First-principles data

compound; space group; system; method; remark; result; measured
Co4Ti3Fe; Im-3m; -; HSE06; -; magnetization M 0.98 μB per atom; -
Mg2SSe; R-3m; -; RS-DDH; -; computed band gap 3.10 eV; -
Cd5BeS4Se2; Pmm2; -; r2SCAN; -; formation energy from the elements -0.81 eV/atom; -
SiC; Imm2; pressurized to 4 GPa; PBEsol; without LO-TO splitting; highest phonon wavenumber at q = 0 (without LO–TO splitting) 944 cm-1; SiC (3C (zinc blende), F-43m) at ambient pressure: highest zone-centre phonon 797.5 cm⁻¹ (292 K, FTIR reflectance)
ZrPt2; I4/mmm; -; HISS; -; computed band gap 0.00 eV; -
LuInSe2; R3m; +1% biaxial strain in the (0001) plane, other dimensions held; PET-MAD-S 1.6 (machine-learned potential); without LO-TO splitting; highest phonon wavenumber at q = 0 (without LO–TO splitting) 164 cm-1; -
HfV2Mo3; Cmmm; -; HSE06; doubtful: it includes the strain energy of another functional's geometry; formation energy from the elements 0.03 eV/atom; -
TiCr2; Fd-3m; -; PBEsol; -; D(E) averaged from about 0.2 eV below to about 0.2 eV above EF 0.539 states/eV per atom; -
ScAlN2; R-3m; -; WC; -; computed band gap 0.71 eV; -
Mg3CdO4; Pmm2; -; sX-LDA; -; computed band gap 2.41 eV; -
CdNS3; R-3; -; HSE06+D3(BJ); -; atomic volume 17.5 A^3/atom; -
BaMgRh2N2; P4/mmm; -; HSE06; -; "D(E) averaged from about 0.2 eV below to about 0.2 eV above EF 0.268 states/eV per atom; Voigt–Reuss–Hill shear modulus 36.28 GPa; Hill-averaged Young's modulus 96.85 GPa; elastic constant C11 117.9 GPa; elastic constant C12 35.93 GPa; elastic constant C13 37.75 GPa"; -
AgF2H; P6_3/mmc; under +3% shear between [1-100] and [0001]; PBEsol; -; "elastic strain energy 0.141 meV/atom; shearing stress 0.111 GPa"; -
NaSbTe2; R3m; -; r2SCAN; -; atomic volume 32.3 A^3/atom; -
CdSe; R3m; at the lattice parameters of CdS; PBEsol; -; computed band gap 0.79 eV; unstrained CdSe (hexagonal, P63mc): band gap 1.74 eV
BiGaF6; R-3; under biaxial strain of -0.5% in the (11-20) plane; LDA; -; computed band gap 4.56 eV; -